monoclinic Ba3Zn2Al4 in C2/m | DFT-r2SCAN | electrons per atom (filled shells, Ba 5p) 6.0 | band centre from the Fermi level (filled shells, Ba 5p) -13.92 eV | electrons per atom (filled shells, Zn 3d) 10 | band centre from the Fermi level (filled shells, Zn 3d) -7.34 eV | electrons per atom (filled shells, Al 3p) 3.0 | band centre from the Fermi level (filled shells, Al 3p) -1.89 eV
tetragonal Ti3Ir2Au in P4/mmm | DFT-r2SCAN | mean interband ε2 from 800 to 2500 nm 37
tetragonal Mn2WAl in P4/mmm | DFT-r2SCAN | states at the Fermi level per eV per atom of its element (Mn 3d) 0.47 | states at the Fermi level per eV per atom of its element (W 5d) 0.59 | states at the Fermi level per eV per atom of its element (Al 3p) 0.15
monoclinic BaCoS2 in P2_1/m | DFT-r2SCAN | hole mass (along b) 1.9 m_e | hole mass (at 7° from the normal to the bc plane) 2.3 m_e | hole mass (at 7° from c) 6.5 m_e
La3AlGe in Fmmm | DFT-r2SCAN | unscreened plasma energy of free electrons 2.33 eV | least unscreened plasma energy over polarisations 1.50 eV | lowest plasmon 12.29 eV | sunlight absorbed by an opaque piece 41 % | daylight through a 10 nm film 19 % | width of hyperbolic range 0.00 eV
orthorhombic TiPd2Pt5 in Pbam | DFT-r2SCAN | plasma frequency 3.33 eV | rms Fermi velocity 2.82 ×10⁵ m/s | resistivity times mean free path 14.8 ×10⁻¹⁶ Ω m² | lowest plasma frequency 2.47 eV | highest plasma frequency 4.28 eV | resistivity times mean free path along best axis 10.3 ×10⁻¹⁶ Ω m²
tetragonal Zr4Cr in I4/m | DFT-r2SCAN | states at the Fermi level 1.23 per eV per atom
monoclinic Rb2KGdI6 in C2 | r2SCAN+rVV10 | quadrupole coupling size (Gd) 75.9 MHz | highest NQR line (Gd) 41.6 MHz
monoclinic C14H10N2O in P2_1 | r2SCAN+rVV10 | electron mass (at 7° from the normal to the bc plane) 2.4 m_e | electron mass (at 7° from c) 7.8 m_e | electron mass (along b) 13 m_e
hexagonal BaZnGe in P-6m2 | DFT-r2SCAN | shear modulus 32.0 GPa | Young's modulus 77.5 GPa | Poisson ratio 0.21 | density 5.54 g/cm³ | hydrostatic bulk modulus 44.6 GPa | universal anisotropy index 0.19
monoclinic Hg3Te2IBr in C2/m | r2SCAN+rVV10 | energy above hull 3 meV/atom | cohesive energy 1.80 eV/atom | density 7.61 g/cm³ | formation energy with spin-orbit coupling -0.344 eV/atom [measured: Hg3Te2IBr (monoclinic): density 7.585 g/cm³ (calculated from lattice parameters, X-ray density)]
monoclinic HfAg9 in C2/m | DFT-r2SCAN | formation energy 0.0 eV/atom
tetragonal Hf2ZrTaN in P4/mmm | DFT-r2SCAN | states at Fermi level with spin-orbit coupling 0.54 per eV per atom | cohesive energy with spin-orbit coupling 6.74 eV/atom
CsRbAgSb in Ama2 | r2SCAN+rVV10 | electrons per atom (filled shells, Cs 5p) 6.0 | band centre from the valence band top (filled shells, Cs 5p) -9.40 eV | electrons per atom (filled shells, Rb 4p) 6.0 | band centre from the valence band top (filled shells, Rb 4p) -12.14 eV | electrons per atom (filled shells, Ag 4d) 9.9 | band centre from the valence band top (filled shells, Ag 4d) -3.85 eV
Ca2CuBe2P3 in P63/mmc | DFT-r2SCAN | plasma frequency 0.47 eV | rms Fermi velocity 1.95 ×10⁵ m/s | resistivity times mean free path 489 ×10⁻¹⁶ Ω m² | lowest plasma frequency 0.22 eV | highest plasma frequency 0.55 eV | resistivity times mean free path along best axis 365 ×10⁻¹⁶ Ω m²
cubic Pd6PtZn in Fm-3m | DFT-r2SCAN | nearest neighbours (Pd–Pd) 2.75 Å | nearest neighbours (Pd–Pt) 2.75 Å | nearest neighbours (Pd–Zn) 2.75 Å
tetragonal NdCo9Si2 in I4_1/amd | DFT-r2SCAN | electrons per atom (filled shells, Nd 5d) 2.5 | band centre from the Fermi level (filled shells, Nd 5d) -2.73 eV | electrons per atom (filled shells, Co 3d) 7.8 | band centre from the Fermi level (filled shells, Co 3d) -2.53 eV | electrons per atom (filled shells, Si 3p) 3.2 | band centre from the Fermi level (filled shells, Si 3p) -4.71 eV
CuSiO3 in Pmma | r2SCAN+rVV10 | bulk modulus 61 GPa
triclinic Tl2Cu3(SeO3)6 in P-1 | DFT-r2SCAN | elastic constant (C45) 2.1 GPa | elastic constant (C46) 0.7 GPa | elastic constant (C56) -3.0 GPa
FeP3O9 in P212121 | r2SCAN+U | volume 12 Å³/atom [measured: FeP3O9 (Cc): volume 12.08 Å³/atom (diffraction)]
monoclinic Cu2SbCl6 in C2, Sb-121 Moessbauer spectrometry | r2SCAN+rVV10 | mean isomer shift against InSb -9.00 mm/s
rhombohedral La2MgNi9 in R3m | DFT-r2SCAN | states at the Fermi level per eV per atom of its element (La 5d) 0.43 | states at the Fermi level per eV per atom of its element (La 4f) 0.060 | states at the Fermi level per eV per atom of its element (Ni 3d) 0.69
hexagonal YIrSb in P-62m | DFT-r2SCAN | shear modulus 58.7 GPa | Young's modulus 153 GPa | Poisson ratio 0.30 | density 10.6 g/cm³ | hydrostatic bulk modulus 130 GPa | universal anisotropy index 0.12
tetragonal YPd9Ga2 in P4/mmm | DFT-r2SCAN | absorption of a small sphere in water (400 to 700 nm) 14 μm²/μm³ | absorption of a small sphere in water (700 to 1350 nm) 4.4 μm²/μm³
orthorhombic CaSbAs in Cmcm | r2SCAN+rVV10 | nearest neighbours (As–As) 2.55 Å | nearest neighbours (Sb–Sb) 3.01 Å | nearest neighbours (Ca–As) 3.14 Å
WMo2Te4Se2 in P-6m2 | r2SCAN+rVV10 shifted to the HSE06 gap | refractive index at long wavelengths 3.72 | electronic permittivity 13.8 | refractive index at 589 nm 4.47 | birefringence at long wavelengths 0.855 | birefringence at 589 nm 1.290 | onset of direct absorption at 1 per μm 1.49 eV
monoclinic La3Ni3Ge in C2/m | DFT-r2SCAN | interband ε2 (3 eV) 13 | interband ε2 (5 eV) 6.6
tetragonal Sc3Mg12Ag in P4/mmm | DFT-r2SCAN | bulk modulus 46 GPa
hexagonal PbGa12O19 in P6_3/mmc | DFT-r2SCAN | electron density of states mass 0.40 m_e | effective density of conduction states at 300 K 6.3e+18 per cm³ | distance to the next conduction band 0.02 eV | hole mass 4.4 m_e | hole density of states mass 5.6 m_e | effective density of valence states at 300 K 3.3e+20 per cm³
monoclinic Sr2Ca2Mn3TiO12 in Pm | r2SCAN+U | elastic constant (C46) -0.2 GPa
triclinic C14H17ClN2OS2 in P-1 | r2SCAN+rVV10 | nearest neighbours (C–Cl) 1.74 Å
orthorhombic Sn3BiAs4 in Cmmm | r2SCAN+rVV10 | electrons per atom (filled shells, Sn 5s) 1.6 | band centre from the Fermi level (filled shells, Sn 5s) -6.86 eV | electrons per atom (filled shells, Sn 5p) 2.1 | electrons per atom (filled shells, Bi 6s) 1.9 | band centre from the Fermi level (filled shells, Bi 6s) -10.86 eV | electrons per atom (filled shells, Bi 6p) 2.6